First-principles data

Formula & Space group & Theory & Result & expt. \\
\hline
ZnAlSbTe & R3m & r2SCAN+rVV10 & average phonon frequency of the Zn atoms 136 cm^-1; average phonon frequency of the Al atoms 283 cm^-1; average phonon frequency of the Sb atoms 124 cm^-1; average phonon frequency of the Te atoms 113 cm^-1 & - \\
Mo2C & Pbcn & r2SCAN & phonon contribution to the Helmholtz free energy (T = 50 K) 62 meV/atom; phonon contribution to the Helmholtz free energy (T = 100 K) 60 meV/atom; phonon contribution to the Helmholtz free energy (T = 200 K) 49 meV/atom; phonon contribution to the Helmholtz free energy (T = 298 K) 31 meV/atom; phonon contribution to the Helmholtz free energy (T = 600 K) -63 meV/atom; phonon contribution to the Helmholtz free energy (T = 1000 K) -243 meV/atom & - \\
ordered GeSe0.75S0.25 & #2 & HSE06 + SOC & 900 K conductivity-to-relaxation-time ratio (undoped) 0.0022 ×10¹⁸ per Ω m s & - \\
alpha-AlAgO2 & - & r2SCAN & electronic band gap at room temperature from the r2SCAN meta-GGA 1.54 eV & optical gap = 3.6 eV (powder, diffuse reflectance) \\